[GGA-PBEsol] cooperite (platinum(II) sulfide), +1% biaxial strain in the (100) plane (remark: without LO-TO splitting): highest zone-center phonon = 463 cm⁻¹
[GGA-PBEsol] cesium silver bismuth bromide (Cs₂AgBiBr₆) (Fm3̄m, no. 225), -2.25% uniaxial strain along [111], other dimensions held: mean distance to the nearest neighbour = 2.970 Å, shortest distance from Bi to its first shell of neighbours = 2.826 Å, longest distance from Bi to its first shell of neighbours = 2.826 Å
[r2SCAN+rVV10] titanium aluminide (TiAl) (P4/nmm, no. 129): density of states within about 0.2 eV of the Fermi level = 0.857 states/eV per atom, mean Fermi velocity = 3.654 10⁵ m/s
[GGA-PBE] InMnNi₂ (Fm3̄m, no. 225): density of states within about 0.2 eV of the Fermi level = 0.697 states/eV per atom, mean Fermi velocity = 4.606 10⁵ m/s, spin polarisation near the Fermi level = -34.72 %, largest spin moment on one atom = 3.534 μB; vs expt.: ordered moment = 3.7 μB (for Mn, 15 K, XMCD)
[GGA-PBEsol] Al₂GaInN₄ (P3m1, no. 156), -1% uniaxial strain along [1-100]: lattice constant a = 3.202 Å, lattice constant c = 10.59 Å, density = 5.170 g/cm³, mean distance to the nearest neighbour = 1.926 Å, shortest distance from N to its first shell of neighbours = 1.868 Å, longest distance from N to its first shell of neighbours = 2.179 Å
[GLLB-SC] GeSi₅C₆ (P3m1, no. 156): calculated smallest direct gap = 4.271 eV
[HSE] TiSi₂O₆ (C2, no. 5), on the lattice of Si2GeO6: calculated smallest direct gap = 6.299 eV
[r²SCAN] lanthanum tantalate (LaTaO₄) (Pmn2₁, no. 31): electron effective mass = 0.76 electron masses
[rev-vdW-DF2] ZrO2 (P42/nmc), -1.5% biaxial strain in the (001) plane, other dimensions held: energy relative to the unstrained cell = 10.00 meV/atom, mean in-plane stress, positive in tension = -9.309 GPa
[DFT-LDA] Mo₄SSe₇ (Cm, no. 8), +0.8% uniaxial strain along [010] (remark: doubtful): electron effective mass = 0.53 electron masses
[PBE+D3(BJ)] BiCsO₂ (R3̄m, no. 166): elastic constant C13 = 39.48 GPa, elastic constant C33 = 114.9 GPa, elastic constant C44 = 29.57 GPa, Poisson's ratio (Hill average) = 0.277, longitudinal speed of sound in a polycrystal = 3.935 km/s, transverse speed of sound in a polycrystal = 2.185 km/s
[r²SCAN] NbRb₃O₈ (I4̄2m, no. 121): static dielectric constant = 8
[revPBE] Hf2Au (I4/mmm), +4.5% biaxial strain in the (001) plane, other dimensions held: calculated band gap = 0.0 eV
[EAM (force field)] WTi (Cmmm, no. 65), -2% biaxial strain in the (001) plane: energy relative to the unstrained cell = 16.81 meV/atom, mean in-plane stress, positive in tension = -8.333 GPa
[GGA-PBE] PbAl₂BaO₆ (R32, no. 155): volume = 12 Å³ per atom
[MACE-MPA-0 (machine-learned potential)] NbZr₂Hf₄N₇ (C2/m, no. 12): shear modulus (Hill average) = 125.2 GPa, Young's modulus (Hill average) = 324.9 GPa, Poisson's ratio (Hill average) = 0.297, longitudinal speed of sound in a polycrystal = 6.297 km/s, transverse speed of sound in a polycrystal = 3.382 km/s, elastic Debye temperature = 494.1 K
[GGA-PBEsol] PbBiP₁₂ (P1̄, no. 2): density of states within about 0.4 eV of the Fermi level = 0.368 states/eV per atom
[MACE-MPA-0 (machine-learned potential)] Cu₃Co (R3̄m, no. 166), -3% biaxial strain in the (11-20) plane: volume = 11 Å³ per atom
[DFT-LDA] PbGePAs (R3m, no. 160): volume = 24 Å³ per atom
[optB88-vdW] B₂NP (R3m, no. 160): hole mass (harmonic mean over directions) = 0.323 m_e, shear modulus (Hill average) = 183.0 GPa, Young's modulus (Hill average) = 425.7 GPa, elastic constant C11 = 423.2 GPa, elastic constant C12 = 103.0 GPa
[GGA-PBEsol] TiZrHfN₃ (P3m1, no. 156), -2% uniaxial strain along [0001]: mean transverse strain = 0.616 %
[GGA-PBEsol] Ag2Ga (P-62m), +1% biaxial strain in the (0001) plane (remark: doubtful): density of states within about 0.2 eV of the Fermi level = 0.301 states/eV per atom
[PET-MAD-S 1.6 (machine-learned potential)] MgSiPAs (R3m, no. 160): shear modulus (Hill average) = 22.89 GPa, Young's modulus (Hill average) = 60.54 GPa, elastic constant C11 = 82.98 GPa, elastic constant C12 = 43.23 GPa, elastic constant C13 = 34.08 GPa, elastic constant C33 = 127.4 GPa
[PET-OMAD-S (machine-learned potential)] WPbS₄ (I4₁/a, no. 88): shear modulus (Hill average) = 12.28 GPa, Young's modulus (Hill average) = 33.52 GPa, elastic constant C11 = 63.14 GPa, elastic constant C12 = 35.03 GPa, elastic constant C13 = 32.67 GPa, elastic constant C33 = 48.50 GPa